Calculated properties

Crystal	Symmetry	Case	measured	Theory	Remark	Cell volume per atom [Å³/atom]
hexagonal SnCN2	P6_3/mmc	-	-	MACE-MPA-0 (machine-learned potential)	-	17
hexagonal VNbC2	P-6m2	-	-	HISS	-	12
KBaSb	F-43m	-	-	DFT (PBEsol)	-	45
tetragonal Ag2HgGeS4	I-42m	biaxially strained by -2% in the (001) plane	-	DFT (r2SCAN)	-	23
LaYO3	R-3	-	-	DFT (PBEsol)	-	16
hexagonal HgScAu2Si2	P-6m2	-	-	hybrid DFT (HSE06)	-	18
FeB-type HfSi	Pnma	-	volume 16.97 Å³/atom (diffraction)	DFT (PBEsol)	-	17
hexagonal MgAlB4	P6/mmm	m/n superlattice, m = 1, n = 1	-	optB88-vdW	-	9
orthorhombic Mg2SiO4	Fddd	-	Mg2SiO4 (Pnma): volume 10.33 Å³/atom (298 K, diffraction)	r2SCAN+D3(BJ)-ATM	-	10
Mg3BeN2O	P4/mmm	-	-	SevenNet-0 (machine-learned potential)	-	10
orthorhombic Cd3ZnTe4	Amm2	uniaxially strained by -3% along [100]	-	DFT (r2SCAN)	-	33
trigonal AuInSb	P3m1	-	-	DFT (r2SCAN)	-	25
rhombohedral Y2GeSe	R-3m	-	-	HISS	-	25
tetragonal Ti4Co2AlGa5	I4mm	-	-	hybrid DFT (HSE06)	doubtful	14
10H-SiC	P3m1	uniaxially strained by -1% along [0001]	unstrained SiC (P3m1): volume 10.34 Å³/atom (diffraction)	DFT-LDA	-	10
NbIr2Ga	I4/mmm	-	-	hybrid DFT (HSE06)	-	15